Calculated properties

With GW (G0W0 from PBE), we obtain for CaYGaO4 (I4mm, no. 107) a calculated electronic band gap of 5.50 eV.
With LDA, we obtain for ordered Ge0.125Si0.875 (Pmm2, no. 25) an average volume per atom of 19.8 Å3/atom.
With PBE+D3(BJ), we obtain for TiSiS2 (Pmm2, no. 25) (+1.5% uniaxial deformation along [100]) a lattice parameter a of 3.310 Å, a unit-cell edge length b of 3.306 Å, a c-axis length of 6.042 Å, a density of 3.518 g/cc, an average nearest-neighbor distance of 2.449 Å and a shortest center-to-vertex distance in the Ti coordination polyhedron of 2.500 Å.
Calculations on rhombohedral Ba2BiTaO6 with SCAN (remark: doubtful: it includes the strain energy of another functional's geometry) yield a ΔEf of -2.77 eV atom⁻¹.
With LAK, we obtain for Al4PAs3 (Cm) (on the lattice of Ga4PAs3) (remark: doubtful) an electron effective mass m* of 0.37 m_0.
With PBEsol, we obtain for PtCu (Amm2, no. 38) an average nearest-neighbor distance of 2.557 Å, a lattice parameter a of 2.657 Å, a unit-cell edge length b of 2.635 Å, a c-axis length of 8.104 Å and an average nearest-neighbor distance at the 10-coordinate Pt site of 2.627 Å.
Calculations on cubic BaFeO3 (Pm-3m) (+0.5% biaxial strain in the (001) plane) with r2SCAN yield a total magnetic moment per atom of 0.80 Bohr magnetons per atom. Experiment gives unstrained BaFeO3 (cubic perovskite, Pm-3m) a saturation moment per atom of 0.7 μB (powder, in a saturating field, magnetisation).
Calculations on WSSe (P-6m2) (+1.5% biaxial strain in the (0001) plane) with PBE+D3(BJ) yield an elastic strain energy of 6.307 meV per atom and an average in-plane stress (tensile positive) of 3.757 GPa.
With LAK, we obtain for CoPtCu (P3m1) (+1.6% biaxial strain in the (0001) plane) a total magnetic moment per atom of 0.76 Bohr magnetons per atom.
Calculations on ordered Hf0.5Zr0.5Mo2N3 (P312, no. 149) (-1% isotropic strain within the (0001) plane) with r2SCAN yield a lattice parameter a of 5.008 Å, a c-axis length of 5.780 Å, a density of 9.754 g/cc, an average nearest-neighbor distance of 2.189 Å, a shortest center-to-vertex distance in the Zr coordination polyhedron of 2.248 Å and a longest center-to-vertex distance in the Zr coordination polyhedron of 2.248 Å.
Calculations on PbCaF4 (R-3m, no. 166) with PBE yield a ΔEf of -3.14 eV atom⁻¹.
Calculations on ordered In0.5Ga0.5Te (I4/mcm, no. 140) (+0.8% uniaxial deformation along [001]) with PBEsol yield an average volume per atom of 28.6 Å3/atom.
With PBE0@PBE, we obtain for NaAgH2O2 (P21212) (+3% uniaxial strain along [100]) a calculated minimum direct band gap of 4.069 eV.
Calculations on InAlO3 (R3c, no. 161) with PBE yield a single-crystal elastic constant C33 of 239.5 GPa and a single-crystal elastic constant C44 of 84.00 GPa.
Calculations on B2NSb (Imm2, no. 44) (in the B2NAs lattice) with rev-vdW-DF2 yield a calculated electronic band gap of 0.00 eV.
With PW91, we obtain for IrSn2 (Fm-3m, no. 225) (external pressure of 1 GPa) a density of electronic states g(E) within roughly 0.2 eV on either side of the Fermi level of 0.460 states/eV per atom and a ⟨vF⟩ of 7.270 10⁵ m/s.
With PBEsol, we obtain for cadmium(II) telluride (P6222, no. 180) a bulk modulus B of 47 GPa. In experiments on CdTe (zincblende, F-43m), the bulk modulus is 42 GPa.
With PET-OMat-S (machine-learned potential), we obtain for TiWCN (P3m1, no. 156) (-3% uniaxial deformation along [0001]) an average volume per atom of 10.1 Å3/atom.
Calculations on Hf3CN2 (C2/m, no. 12) (C2/m ordered phase, 50% dissimilar pairs) with r2SCAN yield a lattice parameter a of 16.72 Å, a unit-cell edge length b of 3.220 Å, a c-axis length of 5.581 Å, a density of 13.49 g/cc, an average nearest-neighbor distance of 2.259 Å and an angle β between the conventional lattice vectors a and c of 109.5 °.
With LDA, we obtain for AuCuO (Cmme, no. 67) (external pressure of 6 GPa) a lattice parameter a of 5.914 Å, a unit-cell edge length b of 7.169 Å, a c-axis length of 3.838 Å, a density of 11.29 g/cc, an average nearest-neighbor distance of 1.864 Å and a shortest center-to-vertex distance in the O coordination polyhedron of 1.792 Å.
With r2SCAN, we obtain for ordered Ca0.5Ba0.5Hf0.5Zr0.5O3 (Pm, no. 6) (+3% uniaxial deformation along [100]) a calculated minimum direct band gap of 4.326 eV.
With PET-OMat-S (machine-learned potential), we obtain for ZrNb2TaSi8 (C222, no. 21) (remark: without LO-TO splitting) a highest phonon wavenumber at q = 0 (without LO–TO splitting) of 411 cm-1.
Calculations on W3Re (Immm) (+3% uniaxial strain along [001]) with PBEsol yield a lowest optical phonon frequency at Γ (imaginary shown as negative) of 100.0 cm-1.
With PBEsol, we obtain for Al7As6Sb (I-4m2, no. 119) a density of 3.792 g/cc, an average nearest-neighbor distance of 2.481 Å, a lattice parameter a of 4.071 Å and an average nearest-neighbor distance at the 4-coordinate Al site of 2.491 Å.
With LAK, we obtain for Mg6AuAg (P4/mmm) a calculated electronic band gap of 0.00 eV.
With LDA, we obtain for S2SiO6 (P21/c, no. 14) (in the Se2SiO6 lattice) an electron effective mass m* of 0.68 m_0.
Calculations on MnFeAl2 (P4/mmm, no. 123) with PET-OMat-S (machine-learned potential) yield a ΔEf of -0.32 eV atom⁻¹.
With r2SCAN, we obtain for ordered IrNi3Ge0.5Si1.5 (Pm, no. 6) a ΔEf of -0.46 eV atom⁻¹.
With GW (G0W0 from PBE), we obtain for ordered MoS1.5Se0.5 (P3m1, no. 156) (remark: doubtful) a calculated minimum direct band gap of 1.828 eV.
Calculations on La2ZnTi3O10 (I-4m2, no. 119) (+0.8% isotropic strain within the (110) plane) with PET-OMAD-S (machine-learned potential) yield an elastic strain energy of 1.009 meV per atom and an average in-plane stress (tensile positive) of 1.627 GPa.
With vdW-DF-cx, we obtain for Bi2TiAlO6 (P4/mmm, no. 123) a calculated electronic band gap of 0.00 eV.
Calculations on an isolated sheet of HfVS4 (uniaxial strain of +1.6% in the sheet plane, transverse to the shortest primitive vector, no Poisson relaxation) with SevenNet-l3i5 (machine-learned potential) yield an elastic strain energy of 1.376 meV per atom and a uniaxial membrane stress (negative in compression) of 0.806 N/m.